- CaSm2Se4 [I-42d, No. 122]: HSEsol V/N 24 Å^3/atom
- Sc2GaAl5 [P4/mmm]: r²SCAN V/N 17 Å^3/atom
- TlTaO3F2 [Cc, No. 9]: HSE V/N 14 Å^3/atom
- La3Mg2Sb3O14 [R-3m, No. 166]: r²SCAN V/N 13 Å^3/atom
- ordered Mg0.5Zn0.5As [Pca21, No. 29]: r2SCAN+rVV10 V/N 20 Å^3/atom
- PbHfO3 [R-3, No. 148]: HSE V/N 20 Å^3/atom [experiment: PbHfO3 (Pbam): volume = 14.12 Å³/atom (diffraction)]
- GdFe3O6 [Pnma, No. 62]: r²SCAN V/N 11 Å^3/atom
- SrTa2V2O11 [Cc, No. 9]: r2SCAN+U V/N 15 Å^3/atom
- Sn5O8 [P42/m, No. 84]: r²SCAN V/N 14 Å^3/atom
- Ga5Si2As5 [P-421c, No. 114]: r2SCANh V/N 23 Å^3/atom
- Pd3BiTe [R3, No. 146]: r²SCAN V/N 22 Å^3/atom
- ordered Ga0.75Al0.25Sb [I-42m, No. 121]: r2SCAN+rVV10 V/N 29 Å^3/atom